| formula | space group | system | method | result | expt. |
|---|---|---|---|---|---|
| NaMg2AlS4 | I-42m | -1.2% biaxial strain in the (100) plane | r2SCAN meta-GGA | ΔE vs. the undeformed cell 1.365 meV/atom; mean in-plane stress σ_∥ (positive = tensile) -0.814 GPa | - |
| Cd3SnSeTe3 | R3m, #160 | - | HSE06 hybrid DFT | calculated energy band gap 1.15 eV | - |
| Ti3Cu4 | I4/mmm, #139 | -2% (001) biaxial strain | PBEsol+DMFT | largest long-lived d-shell local moment in the paramagnetic state 0.384 Bohr magnetons; largest instantaneous d-shell magnetic moment 1.701 Bohr magnetons; QP mass enhancement 1.321 | - |
| MgS2 | Pnnm, #58 | - | HSE06 hybrid DFT | calculated min. direct gap 3.127 eV | - |
| Co4CuAgAl4 | Pm | - | DFT (PBEsol) | mean atomic volume 12.5 A^3/atom | - |
| MgPtRhIn | F-43m, #216 | - | HSE06 hybrid DFT | heat of formation -0.80 eV/atom | - |
| In2NP | P3m1 | -1.5% biaxial strain in the (0001) plane | HSEsol | mean atomic volume 19.3 A^3/atom | - |
| Mg2CdZn2S5 | I-4m2 | - | DFT (PBEsol) | minimum optical phonon frequency ω_min at the Γ point (imaginary modes negative) 45.68 1/cm; ⟨ε_∞⟩ 5.259; direction-averaged n(0) 2.293; double refraction (n_e − n_o) -0.024 | - |
| Ca3Al2Se6 | R3, #146 | - | optPBE-vdW | mean atomic volume 28.9 A^3/atom | - |
| KLiSe | P4/nmm, #129 | - | DFT (PBEsol) | length of lattice vector a 4.457 Å; unit cell dimension c 7.189 Å; density 2.907 g/cm^3; average distance from each atom to its closest neighbor 2.851 Å; mean Se–neighbor distance (4 nearest neighbors) 2.625 Å | a = 4.517, c = 7.241 Å (Guinier X-ray powder diffraction) |
| YSc2AlN4 | R-3m | - | PET-OMat-S (machine-learned potential) | bulk elastic modulus 190 GPa | - |
| NOBrF4 | I4cm, #108 | at 3 GPa | DD-r2SCANH | calculated min. direct gap 4.931 eV | - |